Calculated properties

According to PET-OMAD-S (machine-learned potential), Ca2Au3Si [Pmm2] has a bulk modulus of 66 GPa.
At the rVV10 level, C2H3AgClN [P21/m] shows a volume of 14 Å³ per atom.
At the PET-OMat-S (machine-learned potential) level, Pd4InGaAl4 [C2/m] shows a volume of 17 Å³ per atom.
According to PBEsol, CoV5 [Cmmm] (remark: without LO-TO splitting) has a highest zone-center phonon of 316 cm⁻¹.
At the r²SCAN level, strontium dialuminate [C2/c] (biaxially strained by +2% in the (001) plane, cell otherwise fixed) (remark: without LO-TO splitting) shows a highest zone-center phonon of 931 cm⁻¹.
According to HSE06, B3 zinc oxide has a calculated band gap of 2.3 eV. In experiments on it, the band gap is 3.27 eV (zinc blende).
According to r²SCAN+SOC, La2GaAl2Ge [Amm2] has a density of states within about 0.4 eV of the Fermi level of 0.431 states/eV per atom.
According to PET-OMat-S (machine-learned potential), CuSi2 [P4/mmm] has a volume of 14 Å³ per atom.
According to HSE06, Br3IO2Ru2 [P1] has a calculated band gap of 0.0 eV.
At the rev-vdW-DF2 level, L11 CuPt (at 3 GPa) shows a density of states within about 0.2 eV of the Fermi level of 0.463 states/eV per atom and a mean Fermi velocity of 6.955 10⁵ m/s.
According to PBEsol, Al2CaSi2 [P63/mmc] has a volume of 21 Å³ per atom. When Al2CaSi2 (P-3m1) is measured, the volume is 21.11 Å³/atom (diffraction).
At the PBEsol level, KRhSeTe [R3m] shows a volume of 25 Å³ per atom.
According to HSE06, Al3Ir2NiTi3 [P-62m] has a volume of 15 Å³ per atom.
According to PET-OMAD-S (machine-learned potential), InAl4SbAs4 [R3m] (+0.5% biaxial strain in the (11-20) plane) (remark: without LO-TO splitting) has a highest zone-center phonon of 359 cm⁻¹.
At the GW (G0W0 from r²SCAN) level, MgN4SrTi2 [P4mm] shows a calculated smallest direct gap of 2.081 eV.
According to rVV10, As4S7 [P-1] has a bulk modulus of 21 GPa.
According to PBEsol, SrCaPb2TeSe3 [Pm] has an electron effective mass of 0.20 electron masses.
According to HSE06, AuInNiPd [Pmmm] (biaxial ε∥ = -1%, (001) plane) has a lowest optical phonon at the zone centre (negative if imaginary) of 90.85 cm⁻¹.
At the LDA level, cesium hexachlororuthenate(IV) [Fm-3m] shows a magnetic moment of 0.2 μB per atom.
According to r²SCAN, Au2CuSbSe4 [I-42m] (remark: without LO-TO splitting) has a highest zone-center phonon of 185 cm⁻¹.
At the mBEEF level, Nd2P2PdPt [P-6m2] (at the lattice parameters of La2PtPdP2) shows a density of states within about 0.2 eV of the Fermi level of 1.617 states/eV per atom, a spin polarisation near the Fermi level of 88.09 % and a largest spin moment on one atom of 3.111 μB.
According to GW (G0W0 from r²SCAN), Ca3SSe2 [Immm] has a calculated band gap of 3.9 eV.
At the HSEsol level, CaCdNaSb [F-43m] shows a volume of 27 Å³ per atom.
At the r²SCAN level, Ge2SiSn5 [Cmm2] (biaxial ε∥ = -3%, (001) plane) shows a volume of 31 Å³ per atom.